Simulation summary

Formula; Space group; System; expt.; Method; Remark; Result
half-Heusler ScPdSb; F-43m; +1.5% biaxial strain in the (110) plane; -; GGA-PBEsol; -; "energy relative to the unstrained structure 5.326 meV atom⁻¹; average in-plane stress (σxx + σyy)/2 (tensile > 0) 2.772 GPa"
cubic platinum silicide (PtSi); Pm3̄m, cubic; -; PtSi (Pnma): formation enthalpy = -120 kJ/mol (298.15 K); SCAN; doubtful: it includes the strain energy of another functional's geometry; ΔHf -0.27 eV per atom
tetragonal Cu₂PbNP; P4/mmm, tetragonal; -; -; GGA-PBE; without LO-TO splitting; highest phonon wavenumber at q = 0 (without LO–TO splitting) 565 1/cm
monoclinic lithium titanium disulfide (LiTiS₂); C2/m, monoclinic; lattice parameters set to LiCrS₂ values; -; GGA-PBEsol; -; mean density of states in a window of roughly ±0.4 eV centred on EF 0.458 states/eV per atom
2H-silicon carbide; P6₃mc, hexagonal; initially wurtzite; -; PET-OMAD-S (machine-learned potential); -; relative energy E_rel (reference: R3m structure) 3.69 meV atom⁻¹
monoclinic Hg₄SSe₂Te; Cm, monoclinic; -; -; PET-OMat-S (machine-learned potential); -; min. optical phonon freq. at Γ (imag. as negative) -48.25 1/cm
tetragonal TiCo₂Al; P4/mmm, tetragonal; -; -; GGA-PBE; -; cell volume per atom 12.4 Å3/atom
zinc-blende Si₀.₅Ge₀.₅; F4̄3m, cubic; -; -; r²SCAN; -; cell volume per atom 21.3 Å3/atom